Calculated properties

HSE06@PBE run on WMoS2Se2 in #156 finished: calculated E_gap = 1.10 eV; vs measured: WMoS2Se2 (alloy, P63/mmc): optical gap = 1.74 eV (nanostructure, UV-Vis absorbance)
PBE0 run on MgHgSeTe in Pmm2 finished: calculated E_gap = 1.74 eV
LDA run on CaPbTi2O6 in #123, at the lattice parameters of CaPbNb2O6 finished: calculated E_gap = 1.69 eV
RPBE+SOC run on InGaPSb in Pmm2 finished: calculated E_gap = 0.00 eV